Q: What does HLE17 give for Lu substituting for Te in TeO3 [R-3c] (12.5% Lu)?
A: The calculated widest gap in the density of states around E$_F$ is 1.025 eV and the calculated electronic gap between occupied and empty levels is 0.000 eV.
When undoped TeO3 (R-3c) is measured, the optical gap is 3.1 eV (at an unstated temperature, by diffuse reflectance).